DFT results

* GaIn3Se3S (P3m1), pressurized to 2 GPa: PET-OMat-S+D3(BJ) (machine-learned potential) volume 26 Å³/atom
* rocksalt InTe: PBE+D3 volume 30 Å³/atom [experimental value: volume = 29.22 Å³/atom (diffraction)]
* CaMgSc4Se8 (F-43m): PET-OMat-S (machine-learned potential) shear modulus (Hill average) 14.20 GPa, Young's modulus (Hill average) 39.16 GPa, elastic constant C11 61.36 GPa, elastic constant C12 50.02 GPa, elastic constant C44 25.79 GPa
* TiPbSr2O6 (P4mm): LAK (remark: doubtful: it includes the strain energy of another functional's geometry) formation energy -2.6 eV/atom
* tetragonal TiPbO3, under biaxial strain of +1.6% in the (110) plane: PBE+U hole mass (harmonic mean over directions) 0.603 m_e, energy relative to the unstrained cell 2.866 meV/atom, mean in-plane stress, positive in tension 2.405 GPa
* VTaO5 (Pm): PBEsol+U hole mass (harmonic mean over directions) 1.753 m_e
* Al2GaN3 (P3m1), under biaxial strain of +1% in the (11-20) plane: DFT-PBE calculated band gap 2.8 eV [experimental value: Al2GaN3 (alloy, P63mc): band gap = 4.87 eV (film, optical transmittance and reflectance)]
* BiI3-type FeCl3: rVV10 largest spin moment on one atom 3.687 μB [experimental value: ordered moment = 4.3 μB (for Fe, 4.2 K, neutron diffraction)]
* SnZrPb2O6 (Amm2), under biaxial strain of -3% in the (100) plane: DFT-r2SCAN lattice constant a 8.367 Å, lattice constant b 5.680 Å, lattice constant c 5.760 Å, density 8.738 g/cm³, mean distance to the nearest neighbour 2.090 Å, shortest distance from O to its first shell of neighbours 1.979 Å
* SnPbSeTe (P3m1), lattice parameters set to PbHgSeTe values: DFT (LDA) mean distance to the nearest neighbour 2.815 Å, mean distance from the Sn site to its 4 nearest neighbours 2.767 Å
* AlIn4BN6 (P3m1): DFT-r2SCAN volume 13 Å³/atom
* ZnHgSTe (R3m), pressurized to 2 GPa: PET-MAD-S 1.6 (machine-learned potential) lowest optical phonon at the zone centre (negative if imaginary) 34.22 cm⁻¹
* α-SnO: DFT (LDA) volume 17 Å³/atom [experimental value: volume = 17.48 Å³/atom (diffraction)]
* CoRu (Cmcm): optB88-vdW density of states within about 0.2 eV of the Fermi level 1.303 states/eV per atom
* cubic perovskite CdCsBr3: GLLB-SC (remark: doubtful) hole mass (harmonic mean over directions) 0.575 m_e
* ScInO3 (R3): DFT-PBE lowest optical phonon at the zone centre (negative if imaginary) 116.5 cm⁻¹
* B2 PtMn: WC (remark: not the ground state) largest spin moment on one atom 3.816 μB [experimental value: PtMn (P4/mmm): ordered moment = 4.3 μB (for Mn, atomically ordered)]
* zinc-blende GaAs (F-43m): PBEsol+D3(BJ) (remark: without LO-TO splitting) highest zone-center phonon 273 cm-1 [experimental value: highest zone-centre phonon = 268.2 cm⁻¹ (far-infrared ellipsometry)]
* YGaAlN3 (P21), +2.4% uniaxial strain along [010]: DFT-PBE calculated smallest direct gap 2.913 eV
* GaCuCl4 (P2/m): PBE+D3(BJ) shear modulus (Hill average) 9.19 GPa, Young's modulus (Hill average) 24.48 GPa, Poisson's ratio (Hill average) 0.332
* cubic perovskite ZrPbO3: DFT-PBE volume 15 Å³/atom [experimental value: ZrPbO3 (Pbam): volume = 14.25 Å³/atom (300 K, diffraction)]
* AlGa5P3As3 (Pm): DFT-PBE shortest distance from As to its first shell of neighbours 2.462 Å, longest distance from As to its first shell of neighbours 2.488 Å
* rhombohedral NbKO3: DFT-PBE electron effective mass 0.94 m_e
* β-TaNO (P21/c), +2% uniaxial strain parallel to [100]: HSE06@PBE calculated smallest direct gap 3.585 eV [experimental value: unstrained TaNO (P21/c): smallest direct gap = 2.67 eV (powder, optical)]
* NiSrOTe (Cmcm): r2SCAN+SOC (remark: doubtful: the average over energy may be far from the value at the Fermi level itself, and can even change the other way) density of states within about 0.2 eV of the Fermi level 0.279 states/eV per atom
* HfZrO4 (P21): MACE-MPA-0 (machine-learned potential) volume 12 Å³/atom
* VBiSr2O6 (P4/mmm): DFT-PBEsol (remark: not the ground state) volume 14 Å³/atom
* GaInN2 (Cm), uniaxial ε_[010] = -1.5%, ε⊥ = 0: DFT-PBEsol mean distance to the nearest neighbour 1.994 Å, shortest distance from N to its first shell of neighbours 1.911 Å, longest distance from N to its first shell of neighbours 2.167 Å
* Mn2As (P4/nmm): DFT (LDA) volume 12 Å³/atom
* SnBaN2C2S2Cl2 (Pm): DFT-PBEsol volume 21 Å³/atom
* SiO2 (Ima2), under biaxial strain of -1.2% in the (001) plane: PET-MAD-S 1.6+D3(BJ) (machine-learned potential) energy relative to the unstrained cell 1.920 meV/atom, mean in-plane stress, positive in tension -1.454 GPa
* AgNaO (Pnma), pressurized to 8 GPa: DFT-r2SCAN volume 13 Å³/atom [experimental value: AgNaO (I-4m2) at ambient pressure: volume = 17.37 Å³/atom (diffraction)]